| Crystal | Symmetry | System | experiment | Theory | Remark | Result |
|---|---|---|---|---|---|---|
| AlAsB₂P₂ | P3m1 | +1% biaxial strain in the (10-10) plane | - | GGA-PBEsol | - | c 9.071 Å; theoretical density 3.490 g cm⁻³; mean nearest-neighbour (NN) spacing 2.078 Å; shortest Al–X distance (X in the first shell) 2.361 Å; longest Al bond length in the first coordination shell 2.394 Å; strain perpendicular to the (101̄0) plane -0.572 % |
| Fe2Ni | P-3m1 | -0.75% biaxial strain in the (10-10) plane | - | GGA-PBEsol | - | c 2.399 Å; theoretical density 8.685 g cm⁻³; mean nearest-neighbour (NN) spacing 2.396 Å; shortest Ni–X distance (X in the first shell) 2.399 Å; longest Ni bond length in the first coordination shell 2.443 Å; strain perpendicular to the (101̄0) plane 0.648 % |
| MgAl | R-3m | -3% uniaxial strain along [1-100] | - | GGA-PBEsol | - | c 14.49 Å; theoretical density 2.258 g cm⁻³; mean nearest-neighbour (NN) spacing 2.959 Å; shortest Mg–X distance (X in the first shell) 2.959 Å; longest Mg bond length in the first coordination shell 3.063 Å; mean transverse normal strain 0.771 % |
| niobium phosphide (NbP) | I4₁md | -4.5% biaxial strain in the (100) plane | unstrained NbP (tetragonal, I41md): density 6.5 g/cm³ (298 K); unstrained NbP (β, NbAs type, I41md): a = 3.334, c = 11.378 Å | GGA-PBE | - | c 10.92 Å; theoretical density 6.782 g cm⁻³; mean nearest-neighbour (NN) spacing 2.495 Å; shortest Nb–X distance (X in the first shell) 2.473 Å; longest Nb bond length in the first coordination shell 2.523 Å; strain perpendicular to the (100) plane 4.131 % |
| Cu-Ag-In-Sn compound CuAgInSn | P3m1 | +2% biaxial strain in the (10-10) plane | - | GGA-PBEsol | - | c 5.359 Å; theoretical density 7.949 g cm⁻³; mean nearest-neighbour (NN) spacing 2.613 Å; shortest Cu–X distance (X in the first shell) 2.576 Å; strain perpendicular to the (101̄0) plane -1.981 % |
| aluminum vanadium oxide (AlVO₄) | I4̄m2 | -0.5% biaxial strain in the (100) plane | - | GGA-PBE | - | c 9.105 Å; theoretical density 3.793 g cm⁻³; mean nearest-neighbour (NN) spacing 1.877 Å; shortest V–X distance (X in the first shell) 1.868 Å; longest V bond length in the first coordination shell 1.886 Å; strain perpendicular to the (100) plane 0.326 % |
| lithium zinc cadmium phosphide (Li₂ZnCdP₂) | P4̄m2 | +2% uniaxial strain along [100] | - | GGA-PBE | - | c 5.920 Å; theoretical density 3.966 g cm⁻³; mean nearest-neighbour (NN) spacing 2.549 Å; shortest Zn–X distance (X in the first shell) 2.504 Å; longest Zn bond length in the first coordination shell 2.543 Å; mean transverse normal strain -0.385 % |
| Pt-Pd-Cu-Al compound PtPd₃CuAl₃ | P4mm | -2.4% biaxial strain in the (100) plane | - | r2SCAN meta-GGA | - | c 11.91 Å; theoretical density 9.815 g cm⁻³; mean nearest-neighbour (NN) spacing 2.603 Å; shortest Pt–X distance (X in the first shell) 2.573 Å; longest Pt bond length in the first coordination shell 3.168 Å; strain perpendicular to the (100) plane 4.699 % |
| potassium lithium niobium oxide (KLiNb₂O₆) | R3m | +1.6% biaxial strain in the (0001) plane | - | r2SCAN meta-GGA | doubtful | c 16.18 Å |
| copper aluminum gallium oxide (Cu₂AlGaO₄) | P3̄m1 | -0.8% biaxial strain in the (10-10) plane | - | GGA-PBE | - | c 11.41 Å; theoretical density 5.569 g cm⁻³; mean nearest-neighbour (NN) spacing 1.888 Å; shortest Ga–X distance (X in the first shell) 1.987 Å; longest Ga bond length in the first coordination shell 2.000 Å; strain perpendicular to the (101̄0) plane 0.545 % |
| lead cadmium telluride (PbCdTe₂) | P6̄m2 | at 4.5 GPa | - | rev-vdW-DF2 | doubtful | c 18.87 Å |
| tantalum molybdenum carbide (Ta₂MoC₃) | I4/mmm | -3% uniaxial strain along [100] | - | GGA-PBE | - | c 13.41 Å; theoretical density 12.61 g cm⁻³; mean nearest-neighbour (NN) spacing 2.185 Å; shortest Mo–X distance (X in the first shell) 2.203 Å; longest Mo bond length in the first coordination shell 2.257 Å; mean transverse normal strain 0.817 % |
| molybdenum cobalt nickel silicide (Mo₂CoNiSi₂) | R3̄m | +0.75% uniaxial strain along [11-20] | - | GGA-PBEsol | - | c 18.70 Å; theoretical density 7.091 g cm⁻³; mean nearest-neighbour (NN) spacing 2.372 Å; shortest Ni–X distance (X in the first shell) 2.364 Å; longest Ni bond length in the first coordination shell 2.417 Å; mean transverse normal strain -0.286 % |
| magnesium lead oxide (MgPb₃O₄) | I4mm | +2.25% biaxial strain in the (001) plane | - | rev-vdW-DF2 | doubtful | c 9.206 Å |
| alpha-BiFeO₃ | - | -1% biaxial strain in the (10-10) plane | unstrained BiFeO3 (R3c): density 8.4 g/cm³; unstrained BiFeO3 (rhombohedral perovskite, R3c): a = 5.581, c = 13.876 Å (powder, calcined at 800 C, multiphase sample, XRD Rietveld) | GGA-PBE | not the ground state | c 13.73 Å; theoretical density 8.460 g cm⁻³; mean nearest-neighbour (NN) spacing 2.056 Å; shortest Bi–X distance (X in the first shell) 2.359 Å; longest Bi bond length in the first coordination shell 2.483 Å; strain perpendicular to the (101̄0) plane 0.839 % |
| GeSi | R3̄m | -0.5% biaxial strain in the (11-20) plane | - | GGA-PBEsol | - | c 19.08 Å; theoretical density 3.962 g cm⁻³; mean nearest-neighbour (NN) spacing 2.364 Å; shortest Si–X distance (X in the first shell) 2.338 Å; longest Si bond length in the first coordination shell 2.395 Å; strain perpendicular to the (112̄0) plane 0.242 % |
| WReSe4 | P-6m2 | - | - | PBE+D3(BJ) | doubtful | c 12.66 Å |
| Zr-Co-In compound Zr₂Co₂In | P4/mbm | +1.5% uniaxial strain along [100] | unstrained Zr2Co2In (P4/mbm): a = 7.205, c = 3.316 Å (powder, X-ray diffraction) | GGA-PBEsol | - | c 3.242 Å; theoretical density 8.364 g cm⁻³; mean nearest-neighbour (NN) spacing 2.637 Å; shortest Zr–X distance (X in the first shell) 2.631 Å; longest Zr bond length in the first coordination shell 2.691 Å; mean transverse normal strain -0.530 % |
| MoNbS₃Se | P3m1 | +1.2% biaxial strain in the (10-10) plane | - | rev-vdW-DF2 | - | c 12.48 Å; theoretical density 5.162 g cm⁻³; mean nearest-neighbour (NN) spacing 2.462 Å; shortest Se–X distance (X in the first shell) 2.540 Å; longest Se bond length in the first coordination shell 2.551 Å; strain perpendicular to the (101̄0) plane -0.432 % |
| rubidium nitride (RbN₂) | I4/mmm | -1.5% biaxial strain in the (100) plane | - | GGA-PBEsol | - | c 6.733 Å; theoretical density 3.046 g cm⁻³; mean nearest-neighbour (NN) spacing 1.709 Å; shortest N–X distance (X in the first shell) 1.173 Å; longest N bond length in the first coordination shell 1.173 Å; strain perpendicular to the (100) plane 1.715 % |
| β-Ge₃N₄ | P6₃/m | +2.25% uniaxial strain along [1-100] | unstrained Ge3N4 (hexagonal): density 5.25 g/cm³ (powder, 298 K); unstrained Ge3N4 (β, P63/m): a = 8.032, c = 3.078 Å | GGA-PBEsol | - | c 3.077 Å; theoretical density 5.201 g cm⁻³; mean nearest-neighbour (NN) spacing 1.841 Å; shortest Ge–X distance (X in the first shell) 1.839 Å; longest Ge bond length in the first coordination shell 1.864 Å; mean transverse normal strain -0.670 % |
| silver copper sulfide (AgCuS) | P4/nmm | +1.2% biaxial strain in the (100) plane | unstrained AgCuS (stromeyerite, Cmcm): density 6.194 g/cm³ (X-ray density) | GGA-PBEsol | - | c 6.077 Å; theoretical density 7.313 g cm⁻³; mean nearest-neighbour (NN) spacing 2.461 Å; shortest Ag–X distance (X in the first shell) 2.576 Å; longest Ag bond length in the first coordination shell 2.852 Å; strain perpendicular to the (100) plane -1.586 % |
| zirconium molybdenum nitride (ZrMoN₂) | P6̄m2 | -2% biaxial strain in the (10-10) plane | - | r2SCAN meta-GGA | - | c 5.585 Å; theoretical density 8.326 g cm⁻³; mean nearest-neighbour (NN) spacing 2.169 Å; shortest Mo–X distance (X in the first shell) 2.129 Å; longest Mo bond length in the first coordination shell 2.161 Å; strain perpendicular to the (101̄0) plane 1.752 % |
| platinum silicide (Pt₂Si) | I4/mmm | +2.4% uniaxial strain along [100] | unstrained Pt2Si (I4/mmm): a = 3.933, c = 5.91 Å; unstrained Pt2Si (α, ZrH2 type, I4/mmm): density 15.196 g/cm³ (at 34 at.% Si, X-ray density) | GGA-PBEsol | - | c 5.909 Å; theoretical density 15.06 g cm⁻³; mean nearest-neighbour (NN) spacing 2.446 Å; shortest Pt–X distance (X in the first shell) 2.446 Å; longest Pt bond length in the first coordination shell 2.980 Å; mean transverse normal strain -0.928 % |